Computed values

* MgZn2STeSe (C2, No. 5): PET-MAD-S 1.6 (machine-learned potential) volume per atom 25 A^3/atom
* Mo2Ge3 (I4/mmm, No. 139): PBEsol frequency of the lowest Γ-point optical mode (negative values denote imaginary frequencies) 117.1 cm-1
* Na2LiSbS4 (P-42m, No. 111): r2SCAN volume per atom 37 A^3/atom
* Ni2Ge (P63/mmc, No. 194), (11-20) biaxial strain, ε = -1%: r2SCAN calculated bandgap 0.0 eV
* Rh3CuAl4 (P4/mmm, No. 123): MACE-MPA-0 (machine-learned potential) G_VRH 83.51 GPa, Young's modulus (Voigt–Reuss–Hill average) 216.7 GPa, C11 257.4 GPa, C12 136.2 GPa, C13 138.9 GPa, C33 259.6 GPa
* Tl2CuSbS4 (I-42m, No. 121): PET-OMAD-S (machine-learned potential) (remark: doubtful: the cell is unstable against strain in DFT) C11 34.88 GPa, C12 33.76 GPa, C13 32.71 GPa, C33 87.71 GPa, C44 -24.58 GPa
* MnIr2 (Cmmm, No. 65), uniaxial [010] strain of +3.6%, laterally clamped: BEEF-vdW net magnetization 0.9 μB per atom
* Mn4AlC (I422, No. 97): PBEsol C33 495.4 GPa, C44 153.6 GPa, Poisson's ratio (Voigt–Reuss–Hill average) 0.365, speed of sound (longitudinal, polycrystalline) 7.175 km/s, shear sound speed (polycrystalline) 3.307 km/s, elastic Debye temperature θ_D 518.6 K
* LaAuSi (Pmmm, No. 47): PBEsol volume per atom 22 A^3/atom
* Ba2CrSbO6 (Fm-3m), -0.75% biaxial strain in the (111) plane: r2SCAN (remark: without LO-TO splitting) ω_max(Γ) 756 cm-1
* CuF3 (C2/m, No. 12): PBEsol+DMFT largest lasting magnetic moment of any d shell in the paramagnetic regime 1.797 μB, maximum equal-time d-shell moment 1.844 μB
* beta-La: PET-OMAD-S (machine-learned potential) speed of sound (longitudinal, polycrystalline) 2.094 km/s, shear sound speed (polycrystalline) 0.486 km/s, elastic Debye temperature θ_D 51.12 K; vs experiment: Debye temperature = 139 K (β, A1); La (P63/mmc): longitudinal speed of sound = 2.69 km/s; La (α, P63/mmc): transverse speed of sound = 1540 m/s